Calculated properties

formula, symmetry, system, expt., method, remark, result
La2ScInO6, P21/c, -, -, DFT (PBE), -, shortest distance from La to its first shell of neighbours 2.383 Å; longest distance from La to its first shell of neighbours 3.029 Å
β-Mn2V2O7, -, -, -, PBE0, -, net moment 0.91 μB/atom
Sr2ZrTiO6, I4/m, uniaxial [001] strain of -1%, -, DFT (r2SCAN), -, volume 12.8 Å³/atom
grattarolaite (Fe3PO7), -, -, -, DFT (PBEsol), not the ground state, calculated band gap 0.17 eV
MgZn2HgSe4, Pmm2, "biaxial ε_∥ = +0.5%, (001) plane", -, DFT (PBE), -, volume 26.2 Å³/atom
Ga6Al2NP7, Pm, "biaxial ε_∥ = -0.8%, (100) plane", -, GFN1-xTB (tight binding), -, "energy relative to the unstrained cell 1.207 meV/atom; mean in-plane stress, positive in tension -1.161 GPa"
HgZnS2, P3m1, "biaxial ε_∥ = -1%, (10-10) plane", -, PBE+D3(BJ), -, volume 22.6 Å³/atom
GaInO3, Cm, -, GaInO3 (P63/mmc): volume = 11.42 Å³/atom (diffraction), vdW-DF-cx, -, volume 12.2 Å³/atom
Ga2AlSbAs2, P3m1, -, -, vdW-DF-C09, -, lowest optical phonon at the zone centre (negative if imaginary) 48.39 cm⁻¹
CaCd2ZnO4, P3m1, -, -, MACE-MPA-0 (machine-learned potential), -, volume 16.1 Å³/atom
SrAl2B2O7, R32, -, volume = 13.84 Å³/atom (diffraction), PW91, -, volume 14.3 Å³/atom
InF2, -, 2D sheet, -, DFT (PBE), -, work function 4.76 eV
Fe2ZrSi2, I4/mmm, -, -, DFT (PBE), -, density of states within about 0.2 eV of the Fermi level 0.832 states/eV per atom
Ni3Au3Sn2, R-3m, -, -, r2SCAN+rVV10, doubtful: it includes the strain energy of another functional's geometry, energy of formation -0.01 eV/atom
TaNbP2, P1, "ordered, space group Imm2", -, HSEsol, "doubtful: the step to a band edge, which was taken from another method's bands, may not hold here", calculated band gap 0.00 eV
Sr2HfZrO6, I4/m, "biaxial ε_∥ = -2%, (110) plane", -, hybrid DFT (HSE06), -, calculated smallest direct gap 5.483 eV
MgZnSn2O6, R3, -, -, DFT (PBE), -, lattice constant a 5.350 Å; lattice constant c 14.30 Å; density 5.943 g/cm³; mean distance to the nearest neighbour 2.060 Å
Ta2O5, Cmmm, uniaxial [100] strain of +1.5%, -, DFT (PBE), without LO-TO splitting, top optical phonon 829 cm-1
Sc2InN3, P-3m1, -, -, DFT (LDA), -, volume 11.4 Å³/atom
ZrTa7C8, I4/mmm, "biaxially strained by +2.4% in the (001) plane, cell otherwise fixed", -, DFT (PBEsol), -, mean distance to the nearest neighbour 2.221 Å; shortest distance from Ta to its first shell of neighbours 2.199 Å; longest distance from Ta to its first shell of neighbours 2.290 Å
cubic LaAlO3, Pm-3m, "biaxial ε_∥ = +1%, (001) plane", unstrained LaAlO3 (Pm-3m): volume = 11.08 Å³/atom (diffraction), DFT (PBE), -, volume 11.2 Å³/atom
MnCo2Au, Pmm2, -, -, DFT (PBEsol), -, net moment 1.74 μB/atom
Na3MnCPO7, P21/m, uniaxial [010] strain of +1.6%, -, DFT (PBEsol), -, longest distance from Mn to its first shell of neighbours 2.338 Å; mean transverse strain -0.363 %
calcite-type CdCO3, -, "biaxial ε_∥ = +3%, (0001) plane", "unstrained CdCO3 (R-3c): a = 4.92, c = 16.295 Å (powder XRD); unstrained CdCO3 (hexagonal, R-3c): density = 5.026 g/cm³", DFT (PBEsol), -, lattice constant a 5.109 Å; lattice constant c 15.46 Å; density 4.916 g/cm³; mean distance to the nearest neighbour 1.504 Å; shortest distance from C to its first shell of neighbours 1.298 Å; longest distance from C to its first shell of neighbours 1.298 Å
Mg4GeSiO8, P3m1, -, -, DFT (PBE), -, mean electron mass 0.41 m_e
AlIn2N3, P-6m2, -, -, PBE+D3(BJ), -, density 4.566 g/cm³; mean distance to the nearest neighbour 1.995 Å; lattice constant a 3.449 Å; lattice constant c 21.09 Å; mean distance from the In site to its 3 nearest neighbours 1.997 Å
KScTi2O6, P4/mmm, -, -, DFT (r2SCAN), doubtful, mean electron mass 0.62 m_e
CaF2-type CoSi2, -, "biaxial ε_∥ = +1%, (001) plane", -, DFT (PBE), -, density of states within about 0.2 eV of the Fermi level 0.344 states/eV per atom; mean Fermi velocity 7.430 10⁵ m/s
CoAgCu6, P4/mmm, "biaxial ε_∥ = -1%, (001) plane", -, EAM (force field), -, volume 12.6 Å³/atom
La2ReO5, I4/m, uniaxial [110] strain of -1.5%, -, HSE06@PBE, -, calculated band gap 2.21 eV
SrAl2TiO6, P4/mmm, lattice fixed to that of SrAl2HfO6, -, DFT (PBEsol), -, mean distance to the nearest neighbour 1.968 Å; mean distance from the Ti site to its 12 nearest neighbours 2.480 Å
HgCd3S2Se2, P3m1, "biaxial ε_∥ = +1%, (0001) plane", -, Stillinger-Weber (force field), -, "energy relative to the unstrained cell 1.954 meV/atom; mean in-plane stress, positive in tension 1.172 GPa"